With DFT-PBE, we obtain for Ti2CN (space group No. 123) (external pressure of 8 GPa) a lowest Γ-point phonon frequency excluding acoustic modes (imaginary reported as negative) of 299.8 cm⁻¹.
Calculations on hexagonal GeO2 with HSE06@PBE yield a calculated minimum direct band gap of 5.354 eV. As measured, GeO2 (P3221) has a band gap of 6.6 eV (hexagonal, quartz type).
Calculations on BiCaS2F (space group No. 129) (in the SrBiS2F lattice) with PBE+D3(BJ) (remark: doubtful) yield a mean electronic dielectric constant ε∞ of 12.02 and a n∞ (orientational average) of 3.467.
Calculations on BiInScLaO6 (space group No. 6) with DFT-PBEsol yield an average nearest-neighbor distance at the 5-coordinate In site of 2.123 Å.
Calculations on In2Sc3N5 (space group No. 139) with PET-OMAD-S (machine-learned potential) yield a compression modulus of 187 GPa.
With DFT (LDA), we obtain for NbVN2 (space group No. 156) (in the TaNbN2 lattice) a calculated bandgap energy of 0.00 eV.
With DFT-PBEsol, we obtain for rock salt CsCl an average electron effective mass of 0.40 m_e.
Calculations on AlSb (under uniaxial strain of -1.6% in the [110] direction) with DFT-r2SCAN yield a ΔE vs. the undeformed cell of 2.070 meV/atom and a σ (uniaxial, tension positive) of -1.417 GPa.
Calculations on MnCrO4 (space group No. 65) with DFT-PBEsol yield a magnetic moment of 0.15 μ_B/atom. Experiment gives Mn0.5Cr0.5O2 (alloy, orthorhombically distorted rutile, CaCl2 type, Pnnm) a saturation moment per atom of 0.107 μB.
With DFT-PBEsol, we obtain for GeSi2 (space group Imma) (at 4.5 GPa) a lowest Γ-point phonon frequency excluding acoustic modes (imaginary reported as negative) of 90.10 cm⁻¹.
Calculations on CdZn3O4 (space group Amm2) with DFT-PBE yield a lowest Γ-point phonon frequency excluding acoustic modes (imaginary reported as negative) of 46.17 cm⁻¹.
With DFT-PBE, we obtain for SiGe (space group No. 156) a length of lattice vector a of 3.960 Å, a lattice parameter c of 9.687 Å, a ρ of 3.813 g/cm³ and a nearest-neighbor distance averaged over all atoms of 2.402 Å.
Calculations on AlSc2YN4 (space group No. 119) (-0.75% (001) biaxial strain) with DFT-PBEsol yield a ΔE vs. the undeformed cell of 1.784 meV/atom and an average in-plane stress (tensile positive) of -3.194 GPa.
With GFN1-xTB (tight binding), we obtain for MoTiS3Se (space group No. 156) (-1.5% [11-20] uniaxial strain, lateral dimensions fixed) (remark: doubtful: it relaxed to a cell whose proportions differ from the given one's by over 8%) a ΔE vs. the undeformed cell of 1.586 meV/atom and a σ (uniaxial, tension positive) of -1.942 GPa.
With DFT-PBEsol, we obtain for MgSO4 (space group No. 63) an average volume per atom of 11.8 A^3/atom. Experiment gives MgSO4 (Cmcm) a volume of 10.96 Å³/atom (4 K, diffraction).
With optB86b-vdW, we obtain for AlGaCu (space group No. 216) an E_form of -0.14 eV/atom.
With DFT-PBE, we obtain for ZrHfSi2O8 (space group No. 21) (in the HfZrTi2O8 lattice) a nearest-neighbor distance averaged over all atoms of 1.912 Å and an average nearest-neighbor distance at the 6-coordinate Si site of 1.926 Å.
With optB88-vdW, we obtain for Al2GaAs3 (space group No. 44) (under uniaxial strain of -3.6% in the [100] direction) (remark: doubtful) an average electron effective mass of 0.09 m_e.
With LAK, we obtain for SbBiNAs (space group No. 160) a calculated bandgap energy of 0.00 eV.
Calculations on an isolated sheet of GeSb2Se4 with rev-vdW-DF2 (remark: doubtful) yield a CBM depth below vacuum of 4.98 eV.
With DFT-HSE06, we obtain for pyrite-type RuS2 (space group No. 205) a calculated bandgap energy of 1.62 eV. Measurements on it find a band gap of 1.3 eV (pyrite, indirect, approximate, optical absorption).
With PBE0, we obtain for InBN2 (space group No. 156) a calculated minimum direct band gap of 2.627 eV.
Calculations on NbV2TiO8 (space group No. 65) (under uniaxial strain of -1.5% in the [100] direction) with DFT-PBE yield a magnetic moment of 0.25 μ_B/atom.
With DFT-r2SCAN, we obtain for Ga (space group I-43d) (+1% biaxial strain in the (111) plane, other dimensions held) a calculated bandgap energy of 0.00 eV. In experiments on unstrained Ga (phase not stated), the band gap is 0 eV (a metal, no gap).
With optB88-vdW, we obtain for SnHfSr2O6 (space group No. 123) an average volume per atom of 14.1 A^3/atom.
Calculations on bcc Ta (under uniaxial strain of +1.6% in the [110] direction) with DFT-r2SCAN yield an average volume per atom of 18.2 A^3/atom. When unstrained Ta (Im-3m) is measured, the volume is 18.06 Å³/atom (diffraction).
Calculations on rock-salt ZnS (space group Fm-3m) with DFT-r2SCAN (remark: without LO-TO splitting) yield a highest Γ-point phonon frequency of 83 cm⁻¹. In experiments on ZnS (F-43m), the highest zone-centre phonon is 277 cm⁻¹ (Raman scattering at room temperature).
With DFT-PBE, we obtain for In2TlKC2 (space group No. 187) a DOS within ~0.2 eV of EF of 0.225 states/eV per atom.
Calculations on olivine-type Al2MgS4 (+0.75% (010) biaxial strain) with HSE06@PBE yield a calculated bandgap energy of 4.00 eV. In experiments on unstrained Al2MgS4 (Pnma), the band gap is 4.33 eV (single crystal, 13 K, optical absorption).
Calculations on GeBiIn3Te7 (space group No. 156) with MACE-MPA-0 (machine-learned potential) (remark: doubtful: it includes the strain energy of another functional's geometry) yield an E_form of -0.24 eV/atom.
Calculations on ZrGeSi2O8 (space group No. 5) with HSE06@PBE yield a calculated bandgap energy of 6.29 eV.
With DFT (LDA), we obtain for Hg4Te3Se (space group No. 215) (under uniaxial strain of +0.8% in the [110] direction) a ρ of 8.127 g/cm³, a nearest-neighbor distance averaged over all atoms of 2.715 Å, a shortest Se–X distance (X in the first shell) of 2.672 Å, a longest Se bond length in the first coordination shell of 2.674 Å and a strain averaged over the two transverse directions of -0.300 %.